{"formula": "TiNb2Mo4Al(10-10)", "sg": "No. 166", "case": "thickness t = 6.5 Å", "xc": "SCAN+rVV10", "DOS within ~0.2 eV of EF [states/eV per atom]": 1.099}
{"formula": "NaGaGeS4", "sg": "No. 82", "case": "B(Ge), 1 out of 4", "xc": "LDA", "calculated largest spacing between adjacent energy levels near the Fermi level [eV]": 2.389, "calculated E_gap (HOMO-LUMO) [eV]": 0.000}
{"formula": "RhNi2Te6", "sg": "No. 162", "xc": "PET-OMat-S (machine-learned potential)", "remark": "without LO-TO splitting", "highest phonon wavenumber at q = 0 (without LO–TO splitting) [cm^-1]": 215}
{"formula": "Ba5Ag3", "sg": "No. 193", "xc": "PBEsol", "DOS within ~0.4 eV of EF [states/eV per atom]": 0.961}
{"formula": "HfPdNi", "sg": "I4mm", "case": "(100) surface, 8.2 Å film", "xc": "PBEsol", "DOS within ~0.2 eV of EF [states/eV per atom]": 0.550}
{"formula": "Sc5Co4Pd(110)", "sg": "No. 123", "case": "thickness t = 6.5 Å", "xc": "MACE-MPA-0 (machine-learned potential)", "γ_surf [J m⁻²]": 1.5}
{"formula": "MgPb3S3Se", "sg": "R3m", "case": "neutral Se vacancy, 32-atom cell, from the pure elements", "xc": "r2SCAN", "E_f [eV]": 2.3}
{"formula": "Pt5Al(100)", "sg": "No. 12", "case": "thickness t = 22.9 Å", "xc": "r²SCAN+SOC", "electron work function [eV]": 5.4}
{"formula": "Zr2IrZn(010)", "sg": "No. 11", "case": "thickness t = 8.6 Å", "xc": "r2SCAN", "γ_surf [J m⁻²]": 1.9}
{"formula": "B2 cobalt aluminide", "sg": "No. 221", "xc": "EAM (force field)", "polycrystalline longitudinal elastic wave velocity vl [km s⁻¹]": 5.613, "aggregate shear-wave velocity VS [km s⁻¹]": 2.358, "θD from elastic constants [K]": 337.0, "experiment": "Debye temperature = 630 K (calorimetric, adiabatic low-temperature calorimetry)"}
{"formula": "Pt5P2", "sg": "No. 15", "xc": "r²SCAN+SOC", "DOS within ~0.4 eV of EF [states/eV per atom]": 0.398}
{"formula": "Y5Ge3", "sg": "No. 193", "case": "neutral Xe(i), germanium-rich, 32 atoms/cell", "xc": "BLYP", "remark": "doubtful: it includes the strain energy of another functional's geometry", "E_f [eV]": 5.0}